First-principles data

Within DFT-r2SCAN, Mg2GaTi9N12 (magnesium gallium titanium nitride) [P-3m1] is found to have a reflectivity difference ΔR between polarisations at λ = 633 nm of 0 points and a CIELAB a* − b* of 30.

SrCa2Co3N3 (strontium calcium cobalt nitride) [P42/mmc] was studied in DFT-HSE06, where its computed bandgap equals 0.68 eV.

Measurements on CuTe (Pmmn) find a formation enthalpy of -23.5 kJ/mol (give or take 0.016, at 298 K, from the electromotive force of cells). Within r2SCAN+D4, CuTe [P4/nmm] is found to have a heat of formation of -0.06 eV per atom.

Within r2SCAN, harmonic, MgAl3ON3 [Pmn21] is found to have a lowest zone-center optical phonon frequency from r2SCAN (imaginary modes shown as negative) of 204 1/cm, a largest vibrational wavenumber at the Brillouin-zone centre (r2SCAN, LO shift omitted) of 815 1/cm, a lowest r2SCAN frequency of phonon modes that double the primitive cell (negative if imaginary) of 129 1/cm, a wavenumber of the largest imaginary mode at the r²SCAN level (written as negative, 0 if absent) of 0 1/cm, a highest phonon frequency calculated with r2SCAN of 935 1/cm and a phonon DOS centroid (r2SCAN) of 494 1/cm.

chalcopyrite CdSiAs2 [I-42d] (temperature: 300, grain: 50) was studied in Boltzmann equation in PET-MAD, on a structure that the potential relaxed and DFT didn't, where its mean LTC in 50 nm grains at room temperature from Boltzmann transport calculations using a machine-learned force field equals 2.59 W/(m K).

When MoS2 (P63/mmc) is measured, the thermal conductivity is 105 W/(m K) (in the basal plane, 295 K, beam-offset time-domain thermoreflectance). 2H-MoS2 [P63/mmc] (temperature: 300) was studied in HSE06+D3, where its largest principal value of the lattice thermal conductivity tensor at room temperature (HSE06, phonon BTE) equals 113.73 W/(m K), its directionally averaged lattice thermal conductivity κL of the isotopically pure crystal at room temperature from the HSE06 phonon BTE equals 96.11 W/(m K), its fractional four-phonon scattering rate Γ4/Γ_tot of heat-carrying phonons at room temperature from the HSE06 Boltzmann transport equation (BTE) equals 1.5 %, its cutoff MFP giving half of the total lattice thermal conductivity at room temperature by the BTE with the HSE06 hybrid functional equals 161.8 nm, its 300 K lattice thermal conductivity (LTC) along a from the Peierls–Boltzmann equation using HSE06 equals 113.73 W/(m K) and its HSE06 phonon thermal conductivity in the b direction at room temperature from Boltzmann transport theory equals 113.73 W/(m K).

Ba2Nb5O9 (barium niobium oxide) [P4/mmm] (spin-orbit: if heavy) was studied in DFT-r2SCAN, where its electrical resistivity due to phonon scattering at room temperature in the direction of highest conductivity (r²SCAN plus any spin-orbit coupling correction) equals 17.02 μΩ-cm, its resistivity anisotropy ρ_max/ρ_min (r2SCAN, with any spin-orbit correction) equals 6.42, its ρph(77 K) from Ziman's resistivity formula equals 1.65 μΩ-cm, its relative increase in electron-phonon resistivity with temperature at room temperature in r²SCAN (spin-orbit correction included, if any) equals 0.450 % per K, its Drude relaxation time at room temperature (r2SCAN, with any spin-orbit correction) equals 21.8 fs and its bare plasma frequency from the r2SCAN functional, after any correction for spin-orbit effects equals 3.08 eV.

ScGeTe3 [R-3] was studied in DFT-r2SCAN, where its theoretical density equals 5.10 g/cm^3, its E_compound − E_competing phases equals -33 meV per atom and its atomization energy per atom equals 3.73 eV per atom.

V2WO8 (vanadium tungsten oxide) [Cmm2] was studied in DD-r2SCANH with spin-orbit coupling, where its smallest vertical gap relative to the band gap Eg, both from DD-r2SCANH equals 0.58 eV.

Within DFT-r2SCAN, K3BSe3 [P63/m] is found to have a mean atomic volume of 33.4 Å3/atom.

Within r2SCAN+rVV10, TiSeI [P21/c] is found to have a mean atomic volume of 27.5 Å3/atom.

Within HSE06, with r2SCAN's spin-orbit correction, chalcopyrite CuBSe2 (wavelength: 355, thickness: 2000, diameter: 80, bias: 5, gap: HSE06, bands: semilocal) is found to have a computed photodiode band gap of 2.36 eV.